[LDA+SOC] Ta4FeCu3 in Pmmm: magnetic moment = 0.07 Bohr magnetons per atom
[BEEF-vdW] Al5C3N in P6_3mc: formation energy from the elements = -0.40 eV atom⁻¹
[hybrid DFT (HSE06)] Sr4IrAg3 in R-3m: formation energy from the elements = -0.16 eV atom⁻¹
[HSEsol] YMnC2 in Cmcm, ↑↓↑↓ spin order (remark: doubtful: it includes the strain energy of another functional's geometry): E − E(FM start) = 150.0 meV per Mn atom
[DFT-PBEsol] Mn5Ni in Amm2: density of states N(E) averaged over approximately EF ± 0.2 eV = 1.307 states/eV per atom
[hybrid DFT (HSE06)] Hf4Se3S in C2: formation energy from the elements = -1.39 eV atom⁻¹
[GFN1-xTB (tight binding)] WMoSSe3 in P2_1/m, at 0.5 GPa (remark: doubtful: it relaxed to a cell whose proportions differ from the given one's by over 8%): mh* (harmonic average over directions) = 0.875 m0
[DFT-PBEsol] RbMnTe2 in I-4m2: magnetic moment = 1.00 Bohr magnetons per atom
[MACE-MPA-0 (machine-learned potential)] Sc3S in Cmcm, +1.5% uniaxial strain along [010]: E_strain = 0.764 meV/atom, axial stress under uniaxial loading (tensile positive) = 0.821 GPa
[r²SCAN+D3(BJ)] C18H12Br4 in P-1, at 2 GPa: lowest optical-branch frequency at the BZ center (negative for an imaginary mode) = 43.28 1/cm
[r²SCAN+rVV10] Ti2SiPTe2 in P-4m2: density of states N(E) averaged over approximately EF ± 0.2 eV = 0.308 states/eV per atom
[AM05] Pd5PbAs in P4/mmm, (001) plane strained biaxially by -1.6% (remark: doubtful): density of states N(E) averaged over approximately EF ± 0.2 eV = 0.368 states/eV per atom
[DFT (r2SCAN)] Pt2Sn3 in R-3c: volume = 23.0 Å^3/atom; vs expt.: Pt2Sn3 (P63/mmc): volume = 21.08 Å³/atom (diffraction)
[DFT (r2SCAN)] Ba3SrCu2O6 in C2: calculated Eg (direct) = 0.200 eV
[DFT-PBEsol] Sr2CaPBi in P4/mmm: formation energy from the elements = -0.94 eV atom⁻¹
[WC] HfCr2TiN2 in Pm (remark: doubtful: it includes the strain energy of another functional's geometry): formation energy from the elements = -0.88 eV atom⁻¹
[SCAN0] NaClF in I4/mmm, (110) plane strained biaxially by +0.8%: calculated band-gap energy = 4.58 eV
[HSE06+D3(BJ)] 6R-TaSe2: volume = 20.2 Å^3/atom; vs expt.: TaSe2 (P63/mmc): volume = 21.67 Å³/atom (diffraction)
[DFT (r2SCAN)] Zr5S4 in I4/m, at 5 GPa: volume = 19.6 Å^3/atom
[DFT (r2SCAN)] NbMoSi in Pnma: longest Mo–neighbour distance in the first coordination sphere = 3.029 Å
[MACE-MPA-0 (machine-learned potential)] AlSn2NbO6 in Amm2 (remark: doubtful: it relaxed to a cell whose proportions differ from the given one's by over 8%): volume = 14.0 Å^3/atom
[DFT (r2SCAN)] Pd2AgCu3 in Fddd: volumetric mass density = 10.37 g/cm³, avg. NN distance rNN = 2.643 Å, a = 5.301 Å, b-axis lattice constant = 7.769 Å, cell length c = 15.91 Å, closest interatomic contact involving palladium = 2.635 Å
[vdW-DF-cx] Hf6Ga2B in P4/mmm: density of states N(E) averaged over approximately EF ± 0.2 eV = 0.665 states/eV per atom
[DFT (r2SCAN)] Pt5Al in Cmmm: formation energy from the elements = -0.49 eV atom⁻¹
[DFT (r2SCAN)] K4CdZnSn2 in Cm: E − E(C2/m order, 100% unlike pairs) = 0.607 meV/atom
[PBEsol+DMFT] Fe3Co4Ge in P4/mmm: largest paramagnetic-state d-shell local moment at long times = 2.493 μB, largest instantaneous d-shell magnetic moment = 2.726 μB
[DFT (r2SCAN)] CdSnAsP in C2, C2 chemical order, 67% hetero-pairs: a = 8.390 Å, b-axis lattice constant = 12.21 Å, cell length c = 5.936 Å, volumetric mass density = 5.209 g/cm³, avg. NN distance rNN = 2.572 Å
[DFT (r2SCAN)] Ag6GeSO8 in I4_1/amd, strained +3% in shear between [100] and [001]: avg. NN distance rNN = 1.859 Å, shortest S–neighbor distance in the first coordination shell = 1.480 Å, longest S–neighbour distance in the first coordination sphere = 1.484 Å
[DFT (LDA)] EuSrTi2O6 in I-42m: density of states N(E) averaged over approximately EF ± 0.2 eV = 1.019 states/eV per atom, DOS spin polarization near EF = 87.18 %, highest spin magnetic moment among all atomic sites = 6.519 μB
[r²SCAN+D3(BJ)] WS2 in R-3m: volumetric mass density = 7.642 g/cm³, avg. NN distance rNN = 2.416 Å, a = 3.205 Å, cell length c = 18.17 Å, mean distance d_avg of the 6 nearest atoms from the W site = 2.416 Å; vs expt.: WS2 (molybdenite, P63/mmc): density = 7.7325 g/cm³ (299 K, X-ray diffraction)
[DFT (LDA)] Mo5W4Al in P4/mmm: density of states N(E) averaged over approximately EF ± 0.2 eV = 0.702 states/eV per atom
[DFT (r2SCAN)] B1 InP, (001) biaxial strain, ε∥ = -1.5%, ε⊥ = 0: avg. NN distance rNN = 2.707 Å, shortest P–neighbor distance in the first coordination shell = 2.707 Å, longest P–neighbour distance in the first coordination sphere = 2.748 Å